Simulation summary

r²SCAN run on IrSi (P213, no. 198) finished: V/N = 13.2 Å³/atom [experimental value: IrSi (Pnma): volume = 13.99 Å³/atom (diffraction)]
Boltzmann transport at a constant relaxation time (r2SCAN's bands fitted to HSE06's, with spin-orbit coupling) run on BiSb3Te6 (R-3m, no. 166), temperature: 600, bands: hse06, doping: 19 finished: thermopower at 600 K for 10¹⁹ cm⁻³ hole doping within the constant scattering time approximation = 217 uV/K, hole inertial (conductivity) effective mass at 600 K for p = 10¹⁹ cm⁻³ = 0.13 m_0, Fermi surface complexity factor at a hole concentration of 10¹⁹ cm⁻³ and 600 K = 13.0, maximum p-type power factor at 600 K (τ = 10 fs) = 48.4 μW/(cm K²), p-type PF_max (best axis, 600 K, τ = 10 fs) = 56.4 μW/(cm K²), best-to-worst-axis S²σ ratio at 600 K, at the hole concentration that maximizes the best-axis S²σ = 1.7
r²SCAN run on ScNbB4 (Immm, no. 71), spin-orbit: if heavy finished: line resistivity at 8 nm linewidth and 300 K (square cross-section, r2SCAN with any spin-orbit coupling correction) = 30.1 μΩ-cm
r²SCAN run on K2SeS4 (C2/c) finished: formation enthalpy = -0.69 eV per atom
Boltzmann equation in PET-MAD, on a structure that the potential relaxed and DFT didn't run on Cs2KSb (F-43m), temperature: 300 finished: mean frequency-normalised phonon linewidth at 300 K from MLIP-based Boltzmann transport = 24.43 %
r²SCAN run on Pa3Tc2PdSn3 (P-62m) finished: formation enthalpy = -0.45 eV per atom
r2SCAN, for the best-conducting or the mean polarisation run on Y4TaN5 (I4/m, no. 87) finished: lowest plasmon energy (best-conducting or mean polarization) = 1.96 eV
r²SCAN run on Na4Li2GeSbS2 (I4/mmm, no. 139) finished: net magnetic moment μ = 0.00 μ_B/atom
r²SCAN run on MoO2Br2 (Cm, no. 8) finished: net magnetic moment μ = 0.00 μ_B/atom
optB86b-vdW run on SO2 (Aea2) finished: net magnetic moment μ = 0.00 μ_B/atom
r²SCAN run on LaSi3O2 (P-3m1, no. 164) finished: bulk modulus = 109 GPa
r2SCAN+rVV10 run on KAl2GeAs (P-3m1, no. 164), (0001) surface plane finished: surface energy per unit area = 0.57 J/m2
r²SCAN run on YPt2B2C (I4/mmm, no. 139) finished: bulk modulus = 216 GPa
r²SCAN run on CaNiCo2O6 (Cmcm, no. 63) finished: modulus of rigidity (G) = 68 GPa, elastic modulus = 174 GPa
r2SCAN, with independent particles run on Mg5Ag2Sb4 (I-4), gap: own, wavelength: 365, period: 100, width: 30, height: 150 finished: film n at 365 nm = 3.96, film k at 365 nm = 2.92
HSEsol run on Ga3AsP3H3 (P63mc, no. 186), spin-unpolarized finished: calculated VBM–CBM gap = 2.08 eV
GGA-PBEsol run on BaLa2ZnS5 (I4/mcm, no. 140) finished: calculated VBM–CBM gap = 1.30 eV
HSE run on Tl4CdNb2O8 (C2, no. 5) finished: formation enthalpy = -1.67 eV per atom
r²SCAN run on Cu3Al (C2/m, no. 12) finished: formation enthalpy = -0.20 eV per atom [experimental value: Cu3Al (phase not stated): formation enthalpy = -16.8 kcal/mol (298 K)]
r2SCAN+rVV10 run on Se (P2/c) finished: density ρ = 4.67 g/cm^3, cohesive energy per atom = 2.68 eV per atom [experimental value: Se (P3121): cohesive energy = 2.35 eV per atom (sublimation energy); Se (phase not stated): density = 4.82 g/cm³ (one of two values)]
r²SCAN run on Ra6TmAc(BO3)6 (R-3) finished: formation enthalpy = -3.10 eV per atom
r²SCAN run on V2WO8 (Cm, no. 8) finished: electronic dielectric permittivity ε_el (r2SCAN meta-GGA) = 5.53
HSE06, intrinsic part, bands filled at 300 K run on Bi3SbAs2 (P3m1) finished: spin Hall conductivity (HSE06) = 436 ħ/e S/cm, HSE06 spin Hall conductivity with spin polarization parallel to the spin current = 379 ħ/e S/cm
r2SCAN+rVV10 run on Sn2Te3 (R-3m, no. 166) finished: net magnetic moment μ = 0.00 μ_B/atom